Computed values

At the PBE level, CaSnTe2 (space group P4/mmm, #123) shows an average volume per atom of 33 Å3/atom.
At the r²SCAN+rVV10 level, AgCd2InSe4 (space group Pc, #7) shows an average volume per atom of 28 Å3/atom.
At the r²SCAN+D4 level, Lu2Te3 (space group Fddd, #70) shows an average volume per atom of 33 Å3/atom.
At the PBE level, CsCu2Cl3 (space group Cmcm, #63) shows an average volume per atom of 29 Å3/atom. As measured, it has a volume of 26.32 Å³/atom (diffraction).
According to PBE, Rb2AgVSe4 (space group Fddd, #70) has an average volume per atom of 33 Å3/atom. In experiments on Rb2AgVSe4 (Fddd), the volume is 30.71 Å³/atom (diffraction).
According to r²SCAN, Rb2PuO4 (space group I4/mmm, #139) has an average volume per atom of 19 Å3/atom.
At the r²SCAN level, Ba2Pd2Sn (space group Fdd2) shows an average volume per atom of 29 Å3/atom.
According to PBE, CsMnF4 (space group R-3, #148) has an average volume per atom of 21 Å3/atom. Experimentally, CsMnF4 (P4/nmm) has a volume of 16.66 Å³/atom (diffraction).
At the PBE level, KLiBeCl4 (space group Ama2) shows an average volume per atom of 26 Å3/atom.
According to HSEsol, BaYCuSe3 (space group P2_1/m, #11) has an average volume per atom of 26 Å3/atom.
At the r²SCAN+U level, KU2O6 (space group I4/mmm, #139) shows an average volume per atom of 17 Å3/atom.
At the r²SCAN+U level, AcMoO3 (space group Pnma) shows an average volume per atom of 14 Å3/atom.
According to r²SCAN+rVV10, cubic K2TeBr6 (space group Fm-3m, #225) has an average volume per atom of 33 Å3/atom. In the lab, it shows a volume of 34.47 Å³/atom (diffraction).
At the PBE level, La2MnI (space group Fd-3m) shows an average volume per atom of 33 Å3/atom.
At the r²SCAN level, CaIr4Zn2Ge2 (space group I4/mmm) shows an average volume per atom of 16 Å3/atom.
According to HSE06, Li2ZnO2 (space group I-4) has an average volume per atom of 10 Å3/atom.